Mo2TaC, (11-20) film, approximately 8 Å thick, indexed in the unit cell of the ordered structure | DFT-r2SCAN | work function: 3.9 eV
SiGeO4 (C222_1) | DFT-HSE06 | density: 2.990 g/cm³ | mean distance to the nearest neighbour: 1.635 Å | lattice constant a: 7.189 Å | lattice constant b: 7.173 Å | lattice constant c: 7.095 Å | mean distance from Si to its 4 nearest neighbours: 1.617 Å
CrTiHfSi2 (Cmmm) | SG4 | volume: 15 Å³ per atom
Sb4Te3 (R-3m), chromium incorporated on the antimony sublattice (Cr_Sb) (3-fold site), 1 of 16 replaced | PET-OMat-S (machine-learned potential) | substitution energy: 1.2 eV
Rb2CdSbH (P21/m), (010) surface, 7.1 Å film | vdW-DF2 | computed band gap: 0.7 eV
Ti2MoRh9 (P4/mmm), neutral Rh vacancy (site 3 of 4), 48-atom cell, from the pure elements | BEEF-vdW (remark: doubtful: it includes the strain energy of another functional's geometry) | formation energy: 2.5 eV
Ni2Fe (I4_1/amd) | DFT-PBEsol | net magnetic moment: 1.3 μB per atom [experiment: Ni2Fe (alloy, Fm-3m): saturation moment per atom 1.444 μB (2 K, SQUID)]
Ni2BaSi, (100) film, ~10 Å thick, outermost Ba replaced by Sr | HISS+SOC | computed band gap: 0.0 eV